First-principles data

G₀W₀@r²SCAN predicts that Pb2O3 (P21/c) (on the r2SCAN structure) has a calculated bandgap of 2.22 eV.

r²SCAN+D4 predicts that rhombohedral vanadium(III) oxide has a sound velocity, longitudinal of 8.04 km s⁻¹, a S-wave velocity VS of 4.27 km s⁻¹ and a T_Debye of 660 K. As measured, V2O3 (R-3c) has a longitudinal speed of sound of 7.517 km/s (α-Al2O3 type (trigonal), single crystal, 273 K, Hill average, ultrasonic pulse), a transverse speed of sound of 4.058 km/s (α-Al2O3 type (trigonal), single crystal, 273 K, Hill average, ultrasonic pulse) and a Debye temperature of 625.2 K (α-Al2O3 type (trigonal), single crystal, 298 K, from elastic constants, from Hill average moduli, ultrasonic pulse).

rev-vdW-DF2 gives rhombohedral boron carbide (R-3m) a formation energy of -0.04 eV/atom. Measurements on B4C (R-3m) find a formation enthalpy of -71.1 kJ/mol (298.15 K).

BEEF-vdW predicts that α-beryllium bromide has a lattice parameter a of 5.862 Å, a cell length b of 11.060 Å and a lattice constant c of 5.609 Å. In the lab, BeBr2 (Ibam) shows a = 5.569, b = 10.405, c = 5.543 Å (diffraction, on the paper's own axes).

DFT-PBEsol gives RuO2 (P42/mnm) a lattice parameter a of 4.468 Å. Measurements on it find a = 4.49, c = 3.106 Å.

SCAN, Reuss's bound, as under hydrostatic pressure predicts that hcp cadmium has a compression modulus of 43 GPa. Measurements on Cd (P63/mmc) find a bulk modulus of 44.8 GPa (isothermal, piston-cylinder compression).

rev-vdW-DF2 predicts that strontium chromate (P2_1/c) has a formation energy of -2.57 eV/atom. Experimentally, it has a formation enthalpy of -1435 kJ/mol (monoclinic).

DFT (LDA) gives NaAlGe (P4/nmm) a sound velocity, longitudinal of 4.70 km s⁻¹, a S-wave velocity VS of 2.65 km s⁻¹ and a T_Debye of 321 K.

PBE0 gives bismuth oxyselenide (I4/mmm) a calculated smallest direct band-gap energy Eg,dir of 2.82 eV.

DFT-r2SCAN predicts that cubic MnV2O4 has an elastic stiffness c33 of 215 GPa, an elastic stiffness c44 of 66.0 GPa and an elastic stiffness c66 of 66.0 GPa.

B3LYP predicts that Ti5Ge3 (P63/mcm) has a site-resolved spin magnetic moment of Ti of 0.00 Bohr magnetons.

DFT-HSE06 gives KClO4 (Pnma) an atomic volume of 15.8 Å³/atom. Experimentally, it has a volume of 14.80 Å³/atom (120 K, diffraction).

rev-vdW-DF2 gives ZrMo2 Laves phase a magnetic moment of 0.00 Bohr magnetons per atom.

PBE0 gives CsBa2SnS4Cl (P2_1/c) a calculated bandgap of 4.49 eV. As measured, CsBa2SnS4Cl (α, monoclinic) has a band gap of 2.6 eV.

vdW-DF3-opt2 predicts that scheelite lithium gadolinium fluoride has a site-resolved spin magnetic moment of Gd of 6.83 Bohr magnetons.

r²SCAN+D3 predicts that terbium phosphate (I4_1/amd) (remark: the highest of several in any direction) has a wavenumber of the LO mode at the zone centre of 1189 cm^-1.

PBE0 predicts that Ba2B10O17 (P-1) (remark: it relaxed far from the starting structure) has an atomic volume of 10.9 Å³/atom. Measurements on it find a volume of 10.64 Å³/atom (296 K, diffraction).

BLYP gives dysprosium gallium garnet (Dy3Ga5O12) a static k value of 15.2. Experimentally, Dy3Ga5O12 (Ia-3d) has a static permittivity of 12.15 (ceramic, at 14.6 GHz).

r²SCAN, Reuss's bound at 300 K gives post-perovskite CaPtO3 a compression modulus of 160 GPa.

RPBE gives ScAg2 (I4/mmm) an atomic volume of 19.8 Å³/atom.

DFT-HSE06 predicts that bixbyite indium(III) oxide (Ia-3) has a calculated smallest direct band-gap energy Eg,dir of 2.67 eV. In the lab, it shows a band gap of 2.61 eV.

DFT-HSE06 predicts that Sm2Mn3Sb4S12 (C2/m) (remark: 4f moments left out) has a site-resolved spin magnetic moment of Mn of 4.36 Bohr magnetons.

DFT-r2SCAN gives alpha-SnO (P4/nmm) a lattice parameter a of 3.812 Å and a lattice constant c of 4.945 Å. Experiment gives it a = 3.802, c = 4.836 Å (litharge type (B10), 299 K).

DFT-PBEsol predicts that sodium sulphate-V (on the r2SCAN structure) (remark: on the structure from r²SCAN, of the electrons alone, at long wavelengths) has a refractive index of 1.51 and a birefringence Δn of 0.0157. Measurements on Na2SO4 (Fddd) find a refractive index of 1.477 (at 589 nm, 293 K) and a size of the birefringence of 0.015 (thenardite, single crystal, at 589 nm).

DFT (LDA) gives NaCl-type hafnium carbide a formation energy of -1.02 eV/atom. In experiments on HfC (Fm-3m), the formation enthalpy is -54.2 kcal/mol (298 K).

r²SCAN+rVV10 gives CsSCN (Pnma) a G_iso of 5.99 GPa, an isotropic modulus of elasticity E of 16.0 GPa, a Poisson's ratio of a randomly oriented polycrystal of 0.338, an elastic stiffness c11 of 21.1 GPa, an elastic stiffness c12 of 8.6 GPa and an elastic stiffness c13 of 18.0 GPa.

r²SCANh gives diopside (calcium magnesium metasilicate) (C2/c) an elastic stiffness c33 of 287 GPa, an elastic stiffness c44 of 84.5 GPa and an elastic stiffness c66 of 78.2 GPa.

DFT-PBE gives potassium triniobate (Cmcm) (remark: the highest of several in any direction) a wavenumber of the LO mode at the zone centre of 964 cm^-1.

RPA gives hexagonal dinickel phosphide (on the r2SCAN structure) a formation energy of -0.41 eV/atom. When it is measured, the formation enthalpy is -44.17 kcal/mol (298 K).

HSEsol gives sillenite bismuth silicon oxide an atomic volume of 15.3 Å³/atom. As measured, it has a volume of 15.63 Å³/atom (diffraction).

rev-vdW-DF2 predicts that nickel orthosilicate (Fd-3m) has a site-resolved spin magnetic moment of Ni of 1.54 Bohr magnetons. In the lab, Ni2SiO4 (Pnma) shows an ordered moment of 2.03 μB (for Ni, 2 K, neutron powder diffraction).

vdW-DF3-opt2 predicts that ErSi2 (P6/mmm) has a formation energy of -0.50 eV/atom.